First-principles data

InSb3Se3Te3 (Pm); r²SCAN+rVV10 (remark: doubtful: so small a gap may close between the k-points); calculated bandgap energy: 0.02 eV
ordered ZnS0.5Se0.5 (P3m1), (11-20)-oriented surface, d_slab = 5.9 Å; HSE06 hybrid DFT; calculated bandgap energy: 3.53 eV
Al2PAs (P3m1); SCAN; calculated bandgap energy: 2.05 eV
tolbachite (CuCl2) (C2/m), sheet, 1 layer; PBE+D3(BJ); calculated bandgap energy: 0.23 eV
RuCuAl4 (I422), (100)-oriented surface, d_slab = 11.9 Å; DFT (PBEsol); calculated bandgap energy: 0.00 eV
Li3Ga2AlO6 (C2/m), (100)-oriented surface, d_slab = 4.3 Å; HSE06@PBE; calculated bandgap energy: 3.92 eV
TaW2Mo2 (I4/mmm), (110)-oriented surface, d_slab = 9.0 Å; DFT (PBE); calculated bandgap energy: 0.00 eV
Os4Cd3Si3 (C2/m), (100) surface, 14.0 Å film; DFT (PBEsol); calculated bandgap energy: 0.00 eV
PdAg2ZnAl4 (Amm2), (010)-oriented surface, d_slab = 4.5 Å; DFT (PBEsol); calculated bandgap energy: 0.00 eV
FeB (Pnma), (001)-oriented surface, d_slab = 4.0 Å; MS2; calculated bandgap energy: 0.00 eV; vs measured: bulk FeB (Pnma): band gap 0 eV (a metal, no gap)
molybdite (MoO3), sheet, layer count 1; DFT-LDA; calculated bandgap energy: 1.62 eV; vs measured: bulk MoO3 (orthorhombic layered, Pnma): band gap 3.0 eV
ordered GaAs0.2Sb0.8 (Imm2), (100)-oriented surface, d_slab = 6.5 Å; DFT (PBE); calculated bandgap energy: 0.21 eV; vs measured: bulk GaAs0.2Sb0.8 (alloy, F-43m): band gap 0.68 eV (polycrystal, 300 K, optical)
C1b MnPtSb, (110)-oriented surface, d_slab = 4.4 Å; r2SCAN meta-GGA; calculated bandgap energy: 0.00 eV
Pd (Fm-3m), (110)-oriented surface, d_slab = 8.2 Å; LDA (VWN); calculated bandgap energy: 0.00 eV; vs measured: bulk Pd (Fm-3m): band gap 0 eV (a metal, no gap)
LiCaN (Pnma), (010)-oriented surface, d_slab = 7.3 Å; DFT (PBEsol); calculated bandgap energy: 0.76 eV
α-GeS; HSE06@PBE; calculated bandgap energy: 1.66 eV; vs measured: band gap 1.77 eV (B16)
CoCu2 (P-3m1), (0001)-oriented surface, d_slab = 19.0 Å; WC; calculated bandgap energy: 0.00 eV
ordered Hf0.5Zr0.5S2 (C2/m), sheet, 3-layer; PBE+D3(BJ); calculated bandgap energy: 0.99 eV
CdHg3S2Te2 (Cmm2); DFT (PBEsol); calculated bandgap energy: 0.00 eV
Cd3Zn2SeTe4 (F222); DFT (PBEsol); calculated bandgap energy: 0.57 eV
monoclinic ZrO2, (010)-oriented surface, d_slab = 10.4 Å; HSE06@PBE; calculated bandgap energy: 3.47 eV; vs measured: bulk ZrO2 (P21/c): band gap 5.5 eV
cubic K2HfCl6; GW (G0W0 from PBE); calculated bandgap energy: 6.88 eV
α-Ti, (11-20)-oriented surface, d_slab = 8.7 Å; DFT (PBE); calculated bandgap energy: 0.00 eV; vs measured: bulk Ti (P63/mmc): band gap 0 eV (a metal, no gap)
La3Sc2GaTe9 (P31m); PBE0; calculated bandgap energy: 1.93 eV